orthorhombic C1 O2 (Pnma, no. 62) (at 3 GPa) was studied in rVV10, where its volume equals 12 Å³ per atom. Measurements on C1 O2 (Pa-3) at ambient pressure find a volume of 14.82 Å³/atom (150 K, diffraction). tetragonal Mg2 Ni1 Sc2 (I4/mmm, no. 139) (-2% biaxial strain in the (001) plane) was studied in MACE-MPA-0 (machine-learned potential), where its volume equals 20 Å³ per atom. Within HSE06 hybrid DFT, rhombohedral Ag1 Ir1 S2 (R3̄m, no. 166) is found to have a volume of 18 Å³ per atom. CuInSnTe3Se (P1) was studied in DFT (PBEsol), where its volume equals 30 Å³ per atom. cubic Ba2 Ga1 Nb1 O6 (Fm3̄m, no. 225) (-1.5% biaxial strain in the (111) plane) was studied in DFT (PBEsol), where its volume equals 13 Å³ per atom. Within r2SCAN-L, YLuAl2 (P4/mmm) is found to have a volume of 22 Å³ per atom. monoclinic Br1 Cl2 Cs1 Sn1 (Cm, no. 8) was studied in SOGGA, where its volume equals 35 Å³ per atom. Within DFT (PBEsol), monoclinic In4 N3 P1 (Cm, no. 8) is found to have a volume of 18 Å³ per atom. Within r2SCAN meta-GGA, monoclinic Ge1 Mg2 O8 Si2 (C2, no. 5) is found to have a volume of 9 Å³ per atom. Within HSE06 hybrid DFT, cubic Mn3 Pb1 (Fm3̄m, no. 225) (remark: not the ground state) is found to have a volume of 20 Å³ per atom. orthorhombic Mg1 S2 Zn1 (Pna2₁, no. 33) was studied in revPBE0, where its volume equals 22 Å³ per atom. Within DFT (PBEsol), tetragonal Al1 In1 P1 Sb1 (P4̄m2, no. 115) is found to have a volume of 27 Å³ per atom.